Calculated properties

According to GW (G0W0@PBE), AlBN$_2$ (P$\bar{6}$m2) (under 3 GPa) has a calculated band gap of 3.21 eV.

At the SevenNet-0 (machine-learned potential) level, MgZnO$_2$ (Cmmm) (relaxed from Cmmm structure 1) shows a volume of 12.9 Å³ per atom.

At the SevenNet-l3i5 (machine-learned potential) level, CuGaO$_2$ (copper gallium oxide) (P3m1) shows a shear modulus (Hill average) of 21.72 GPa, a Young's modulus (Hill average) of 61.28 GPa, an elastic constant C11 of 140.1 GPa, an elastic constant C12 of 91.06 GPa, an elastic constant C13 of 98.24 GPa and an elastic constant C33 of 185.5 GPa.

At the GFN1-xTB (tight binding) level, PdNi$_3$Si$_4$ (Pm) (+2.4% strain applied along the [001] axis) (remark: doubtful: it relaxed to a cell whose proportions differ from the given one's by over 8%) shows a volume of 14.5 Å³ per atom.

According to DFT-PBEsol, KPbAs (P6$_3$/mmc) has a density of 5.248 g/cm³, a mean distance to the nearest neighbour of 3.140 Å, a lattice constant a of 4.925 Å, a lattice constant c of 9.679 Å and a mean distance from the Pb site to its 3 nearest neighbours of 2.843 Å.

According to DFT-PBEsol, RbSbF6 (R-3) (-1.2% biaxial strain in the (10-10) plane) has a mean electron effective mass of 0.84 electron masses.

According to DFT-PBEsol, Ba$_2$FeNbO$_6$ (barium iron niobate) (P4/mmm) (remark: not the ground state) has a transverse speed of sound in a polycrystal of 3.659 km/s and an elastic Debye temperature of 513.3 K.

At the PET-MAD-S 1.6 (machine-learned potential) level, tetragonal PbTiO3 (P4mm) (+1% biaxial strain in the (110) plane) shows an energy relative to the unstrained cell of 1.440 meV/atom and a mean in-plane stress, positive in tension of 1.731 GPa.

At the DFT-PBEsol level, GeSc$_2$Te$_4$ (I$\bar{4}$m2) shows a formation energy of -0.82 eV per atom.

According to PET-OMat-S (machine-learned potential), HfWO$_5$ (Pmc2$_1$) has a shear modulus (Hill average) of 30.06 GPa, a Young's modulus (Hill average) of 74.06 GPa, a Poisson's ratio (Hill average) of 0.232, a longitudinal speed of sound in a polycrystal of 3.820 km/s, a transverse speed of sound in a polycrystal of 2.257 km/s and an elastic Debye temperature of 285.2 K.

According to DFT-PBE, ScGa$_2$BP$_4$ (Pm) (under 8 GPa) has a calculated band gap of 0.45 eV.

At the DFT-PBEsol level, α-silicon nitride (biaxial ε$_∥$ = -2%, (0001) plane) shows a lattice constant a of 7.639 Å, a lattice constant c of 5.722 Å, a density of 3.223 g/cm³, a mean distance to the nearest neighbour of 1.723 Å, a shortest distance from Si to its first shell of neighbours of 1.715 Å and a longest distance from Si to its first shell of neighbours of 1.748 Å. Experimentally, unstrained Si3N4 (trigonal, P31c) has a = 7.766, c = 5.615 Å. Experimentally, unstrained Si3N4 (α, P31c) has a density of 3.18 g/cm³ (x-ray diffraction).

According to PET-MAD-S 1.6 (machine-learned potential), TiTa$_2$NbC$_4$ (P2/m) (biaxial ε$_∥$ = +1.5%, (001) plane) has a volume of 11.1 Å³ per atom.

At the LDA (VWN) level, Fe$_2$CoCu (P2/m) (+3.6% (001) biaxial strain, out-of-plane dimension fixed) shows a net magnetic moment of 1.71 μB per atom.

At the PET-OMat-S (machine-learned potential) level, CdTe (cadmium telluride) (remark: without LO-TO splitting) shows a highest zone-center phonon frequency of 129 cm⁻¹. In the lab, it shows a highest zone-centre phonon of 141 cm⁻¹ (Raman scattering).

According to SevenNet-l3i5 (machine-learned potential), Ta (Im-3m) has a shear modulus (Hill average) of 21.32 GPa, a Young's modulus (Hill average) of 61.72 GPa, an elastic constant C11 of 235.1 GPa, an elastic constant C12 of 177.7 GPa, an elastic constant C44 of 17.44 GPa and a Poisson's ratio (Hill average) of 0.448. When it is measured, the shear modulus is 68.9 GPa, the Young's modulus is 185 GPa (bcc), the C11 is 266.3 GPa (0 K, adiabatic), the C12 is 156 GPa (single crystal, 298 K), the C44 is 82.49 GPa (single crystal, 300 K) and the Poisson's ratio is 0.35 (annealed).

According to DFT-PBE, ZrPtSi (Pnma) has a density of 10.52 g/cm³, a mean distance to the nearest neighbour of 2.589 Å, a lattice constant a of 6.647 Å, a lattice constant b of 3.926 Å, a lattice constant c of 7.609 Å and a mean distance from the Zr site to its 15 nearest neighbours of 3.070 Å. As measured, it has a = 6.597, b = 3.902, c = 7.539 Å (quoted from experiment, on the paper's own axes).

At the DFT-PBE level, Ta$_2$CSi (Pmmn) (under 12 GPa) shows a calculated band gap of 0.00 eV.

At the PET-OMAD-S (machine-learned potential) level, hexagonal Laves phase YOs$_2$ (biaxial ε$_∥$ = -1.5%, (0001) plane) shows a volume of 17.3 Å³ per atom.

At the DFT-PBEsol level, YPd3Ge (P4mm) shows a formation energy of -0.77 eV per atom.

At the PET-OMat-S (machine-learned potential) level, TiO$_2$ (titanium dioxide) (P6$_2$22) (remark: without LO-TO splitting) shows a highest zone-center phonon frequency of 964 cm⁻¹. When TiO2 (rutile, P42/mnm) is measured, the highest zone-centre phonon is 24.78 THz (B2g mode, Raman scattering).

According to PBE+D3(BJ), Nb2WMoSe8 (Imm2) (+3% biaxial strain in the (010) plane) has a longest distance from W to its first shell of neighbours of 2.568 Å and a strain normal to the (010) plane of -1.136 %.

At the r2SCAN+D3(BJ) level, Mg2SbTe2 (P63/mmc) (remark: doubtful: it includes the strain energy of another functional's geometry) shows a formation energy of -0.34 eV per atom.

According to RPBE, PtAu (Fd$\bar{3}$m) (remark: doubtful) has an energy relative to the R-3m order of 2.452 meV/atom.